Calculated properties

B2 RuTa (Pm-3m, No. 221), at a pressure of 3 GPa; LAK; calculated electronic band gap 0.00 eV
In2PbZnCl6 (R-3); r2SCANh; calculated electronic band gap 3.52 eV
In2O6W (C2/m, No. 12), at the lattice parameters of Bi2WO6; hybrid DFT (HSE06); calculated electronic band gap 2.37 eV
MnPRb (P4/nmm, No. 129); rev-vdW-DF2 (remark: doubtful: this method may have relaxed the cell to another structure than the given one); calculated electronic band gap 0.00 eV
CsOsF6 (R-3m), +0.5% uniaxial strain along [1-100]; hybrid DFT (HSE06); calculated electronic band gap 3.65 eV
W2N3I3 (Pm), on the lattice of U2N3I3; HSEsol; calculated electronic band gap 0.55 eV
C6H4ClNO (P21, No. 4), at a pressure of 1 GPa; r2SCAN+D3(BJ); calculated electronic band gap 1.10 eV
NaS2Sb (C2/m, No. 12), biaxially strained by +3% in the (001) plane; HSE06@PBE; calculated electronic band gap 0.87 eV; vs lab value: NaS2Sb (C2/c): optical gap = 1.73 eV (at room temperature, by diffuse reflectance, on a powder)
Hf2Sn (I4/mcm, No. 140); DFT (PBEsol); calculated electronic band gap 0.00 eV
R-phase NiTi (P-3, No. 147), +0.5% strain applied along the [0001] axis; DFT (PBEsol); calculated electronic band gap 0.00 eV; vs lab value: unstrained NiTi (austenite, Pm-3m): band gap = 0 eV (metallic, no gap)
Ba2CoNbO6 (Fm-3m, No. 225), at the lattice parameters of Sr2CoNbO6; DFT (PBEsol) (remark: doubtful: two programs disagree under PBEsol); calculated electronic band gap 0.67 eV
Ga6AlPSb6 (Imm2), -1% biaxial strain in the (001) plane; hybrid DFT (HSE06); calculated electronic band gap 0.94 eV
C4H20B4F2N2O6 (P-1), at 3 GPa; HSE06+D3(BJ); calculated electronic band gap 5.20 eV
AlCu8 (I4/mmm, No. 139); hybrid DFT (HSE06); calculated electronic band gap 0.00 eV
Ga5PtRu4 (P4/mmm, No. 123); hybrid DFT (HSE06); calculated electronic band gap 0.00 eV
Cl2FLa (R3m, No. 160); rev-vdW-DF2 (remark: doubtful: two programs disagree under rev-vdW-DF2); calculated electronic band gap 3.98 eV